DFT results

[DFT-LDA] BaCaYBiO6 in F-43m, no. 216, at the lattice parameters of BaCaYSbO6: calculated lowest direct band-gap energy E_dir = 2.684 eV
[HSE06@PBE] Be2MgZn2O5 in Cm, +3% biaxial strain in the (001) plane: calculated lowest direct band-gap energy E_dir = 4.204 eV
[PBE+D3(BJ)] ordered PtS0.5Se1.5, atomically thin sheet: calculated lowest direct band-gap energy E_dir = 0.787 eV
[HSE06 hybrid DFT] Y2Al3BN6 in P3m1: calculated lowest direct band-gap energy E_dir = 2.928 eV
[rev-vdW-DF2] ordered SnS1.5Se0.5 in P3m1, no. 156: calculated lowest direct band-gap energy E_dir = 0.967 eV
[PBEsol+D3(BJ)] tin cadmium oxide (SnCdO2) in P2_1/m, no. 11, at the lattice parameters of SnZnO2 (remark: doubtful: the gap is so narrow that the bands may be crossed or inverted): calculated lowest direct band-gap energy E_dir = 1.022 eV
[HSE06 hybrid DFT] CuTe2I in P2_1/c, no. 14, +4.5% [001]/[010] shear strain: calculated lowest direct band-gap energy E_dir = 1.603 eV; vs expt.: unstrained CuTe2I (P21/c): optical gap 1.2 eV (single crystal, 298 K, spectral reflectance)
[GFN1-xTB (tight binding)] ordered Sn0.2Si0.8C in Imm2, no. 44: calculated lowest direct band-gap energy E_dir = 1.828 eV
[PBE+D3] silver lanthanum oxide (AgLaO2) in R-3m, no. 166, at the lattice parameters of KLaO2: calculated lowest direct band-gap energy E_dir = 1.786 eV
[DFT-LDA] SrAl2SnO6 in P-3m1: calculated lowest direct band-gap energy E_dir = 1.131 eV
[PBE0@PBE] ordered Ga0.5Al0.5N in P4/mmm, no. 123: calculated lowest direct band-gap energy E_dir = 4.173 eV
[SCAN] titanium orthosilicate in F-43m, no. 216: calculated lowest direct band-gap energy E_dir = 4.844 eV
[DFT-LDA] Se2S in C2, -3% biaxial strain in the (001) plane: calculated lowest direct band-gap energy E_dir = 0.352 eV
[GW (G₀W₀@PBE)] Mo2SSe2Te in Pm, no. 6: calculated lowest direct band-gap energy E_dir = 1.394 eV
[GFN1-xTB (tight binding)] TiO2-II in Pbcn, +0.8% uniaxial strain along [001]: calculated lowest direct band-gap energy E_dir = 2.024 eV; vs expt.: unstrained TiO2 (anatase, I41/amd): smallest direct gap 3.98 eV (experiment quoted from earlier work)
[HSE06 hybrid DFT] ScCuSTe in Pmm2, -2% uniaxial strain along [001] (remark: doubtful: the gap is so narrow that the bands may be crossed or inverted): calculated lowest direct band-gap energy E_dir = 0.446 eV
[HSE06@PBE] potassium tantalum niobium oxide (K3TaNb2O9) in P4/mmm, no. 123: calculated lowest direct band-gap energy E_dir = 3.917 eV
[PW91] yttrium aluminum nitride (YAlN2) in P3m1, no. 156: calculated lowest direct band-gap energy E_dir = 2.470 eV
[HSE06 hybrid DFT] mercury zinc telluride (Hg2ZnTe3) in C2, no. 5: calculated lowest direct band-gap energy E_dir = 1.474 eV
[GFN1-xTB (tight binding)] MoW3S6Se2 in Cm, -1.6% uniaxial strain along [001]: calculated lowest direct band-gap energy E_dir = 1.829 eV
[GW (G₀W₀@PBE)] sodium iodide in Fm-3m, no. 225, biaxial ε∥ = +1%, (111) plane: calculated lowest direct band-gap energy E_dir = 5.561 eV; vs expt.: unstrained NaI (Fm-3m): band gap 5.9 eV
[r2SCAN meta-GGA] BiAlS3 in R3c: calculated lowest direct band-gap energy E_dir = 2.144 eV
[GW (G₀W₀@PBE)] wurtzite ZnS in P63mc: calculated lowest direct band-gap energy E_dir = 3.211 eV; vs expt.: band gap 3.91 eV (2H, 2 K, gap at Gamma)
[GW (G₀W₀@PBE)] BST50 in P4/mmm, no. 123: calculated lowest direct band-gap energy E_dir = 3.346 eV; vs expt.: BaSrTi2O6 (alloy, Pm-3m): smallest direct gap 3.96 eV (film, optical transmittance)
[HSE06@PBE] SbNbO4 in P2_1/c, no. 14, P21/c before relaxation: calculated lowest direct band-gap energy E_dir = 3.711 eV; vs expt.: SbNbO4 (Pna21): band gap 3.12 eV (powder)
[PBE0@PBE] fluorite zirconium dioxide: calculated lowest direct band-gap energy E_dir = 6.364 eV; vs expt.: ZrO2 (monoclinic, P21/c): smallest direct gap 5.3 eV (electron energy loss spectroscopy)
[HSEsol] SiSe2 in P6222: calculated lowest direct band-gap energy E_dir = 1.857 eV
[HSE06+D3(BJ)-ATM] Y3Sc4GaN8 in Pmmm, -2% uniaxial strain along [100]: calculated lowest direct band-gap energy E_dir = 1.073 eV
[PBE0] zinc-blende Si0.5Ge0.5, biaxial ε∥ = -1%, (001) plane: calculated lowest direct band-gap energy E_dir = 3.525 eV
[r2SCAN meta-GGA] scheelite strontium tungstate, under 5 GPa pressure: calculated lowest direct band-gap energy E_dir = 4.856 eV
[GW (G₀W₀@PBE)] tantalum dioxyfluoride in P4/mmm, no. 123, uniaxial strain ε = -0.75% along [110]: calculated lowest direct band-gap energy E_dir = 3.920 eV; vs expt.: unstrained TaO2F (Pm-3m): optical gap 4.1 eV (powder, diffuse reflectance)
[B3LYP] Al5P3As2 in I-4m2: calculated lowest direct band-gap energy E_dir = 2.955 eV